DFT results

Formula, Space group, System, Functional, Remark, Result, measured
"Ge, doped with 10^20.41 cm⁻³ Ga, grown at 700 °C", -, -, "HSE (25% exact exchange in Si, 33% in Ge) defect energies in mass action", an upper limit, log10 of the compensating charge density in cm⁻³ 12, -
"WS2 with Ta impurities at 10^20.35 cm⁻³, grown at 700 °C under conditions corresponding to 0.1 on a scale from anion-poor (0) to anion-rich (1)", -, -, VASP (PBEsol), -, log₁₀ of the hole density in cm⁻³ 20.35; acceptor transition level relative to the VBM 0.110 eV; dopant supersaturation -0.233 eV, -
Cd knocked out of InSb, -, -, PBEsol with the dimer method, -, return barrier 0.215 eV, -
La2RuTl, Pmmn, no spin, r2SCAN+rVV10, -, E_f -0.41 eV per atom, -
hafnon (HfSiO4), -, (3 1 0) face, r²SCAN, -, surface energy σ 1.40 J m⁻², -
(111)-oriented diamond with hydrogen surface termination, -, -, VASP (HSE06), -, vacuum level relative to the conduction band minimum -1.45 eV, -
Zr4FeAl3, P1, -, r²SCAN, -, D_calc 5.42 g cm⁻³; energy relative to competing phases 116 meV/atom; cohesive energy per atom 5.13 eV per atom; electronic DOS g(EF) 0.60 per eV per atom, -
PbHfO4, Cmmm, (3 1 0) face, r2SCAN+rVV10, may be polar, surface energy σ 1.40 J m⁻², -
K2NiAs2, Cmcm, -, r²SCAN, -, cell volume per atom 26.4 A^3/atom, volume 26.32 Å³/atom (diffraction)
LiCuSnF6, P312, -, r²SCAN, -, magnetization M 0.00 μ_B/atom, -
BaZr2TeSe3, I4/mmm, -, r2SCAN+rVV10, -, magnetization M 0.00 μ_B/atom, -
hexagonal Cd(OH)2, -, -, HSE06, -, calculated smallest direct gap 3.85 eV, -
antifluorite Na2S, Fm-3m, -, r²SCAN, -, bulk elastic modulus 31 GPa, "bulk modulus 49.4 GPa (antifluorite, isothermal, literature value used as model input)"
NiS2, Pbca, spin-paired calculation, r2SCAN+rVV10, -, cell volume per atom 16.1 A^3/atom, NiS2 (Pa-3): volume 15.33 Å³/atom (diffraction)
Si(SeO3)2, Pa-3, -, r²SCAN, -, D_calc 4.28 g cm⁻³; cohesive energy per atom 4.43 eV per atom, -
"GaAs grown in a hydrogen ambient (10^0 bar, 900 °C, anion share 0.54) with Be at a doping level of 10^18.85 cm⁻³", -, -, VASP (PBEsol), "in holes, at the solubility limit", log₁₀(doping limit/cm⁻³) 20.80, -